Computed values

InGa3N2As2 (space group R3m, rhombohedral) | DFT (LDA) | average volume per atom: 17.4 Å³ per atom
PtAlGe (space group F-43m, cubic) | MS-PBEl | average volume per atom: 17.4 Å³ per atom
K2BeGeTe4 (space group I-4), +2% biaxial strain in the (001) plane | DFT-r2SCAN | average volume per atom: 34.3 Å³ per atom
GaBNP (space group P3m1, trigonal), (0001) in-plane biaxial strain of -2.4% | LAK | average volume per atom: 11.6 Å³ per atom
Ba4Pt2ZnCuSb4 (space group Imm2, orthorhombic), ε_[001] = -3%, uniaxial | optB88-vdW | average volume per atom: 30.0 Å³ per atom
BaAl2O4 (space group P6322, hexagonal), ε_[1-100] = -1.5%, uniaxial | DFT-PBEsol | average volume per atom: 14.7 Å³ per atom; vs measured: unstrained BaAl2O4 (P6322): volume = 14.88 Å³/atom (diffraction)
Ba2AlNbO6 (space group P4/mmm, tetragonal) | DFT-HSE06 | average volume per atom: 12.7 Å³ per atom
Ga4AsSb3 (space group Pmm2, orthorhombic) | DFT-r2SCAN | average volume per atom: 27.2 Å³ per atom
VIrSi (space group F-43m, cubic) | mBEEF | average volume per atom: 15.3 Å³ per atom
V2S5 (space group P21/m, monoclinic), (001) in-plane biaxial strain of -0.5% | r2SCAN+rVV10 | average volume per atom: 20.1 Å³ per atom
Si2CGe (space group P3m1, trigonal), (0001) in-plane biaxial strain of +0.8% | DFT-PBEsol | average volume per atom: 15.2 Å³ per atom
beta-ZrSi (space group Cmcm, orthorhombic), (010) in-plane biaxial strain of +1% | MACE-MPA-0 (machine-learned potential) | average volume per atom: 17.9 Å³ per atom; vs measured: unstrained ZrSi (Cmcm): volume = 17.49 Å³/atom (diffraction)
NiAs-type AlAs (space group P63/mmc, hexagonal), ε_[0001] = -1%, uniaxial | BEEF-vdW | average volume per atom: 18.6 Å³ per atom; vs measured: unstrained AlAs (F-43m): volume = 22.67 Å³/atom (diffraction)
BiSeCl (space group P21/m, monoclinic) | rVV10 | average volume per atom: 30.3 Å³ per atom
BN (space group F-43m) | DFT-PBEsol | average volume per atom: 5.9 Å³ per atom; vs measured: volume = 5.91 Å³/atom (diffraction)
InGa3As4 (space group Pmm2, orthorhombic) | PET-OMat-S (machine-learned potential) | average volume per atom: 25.2 Å³ per atom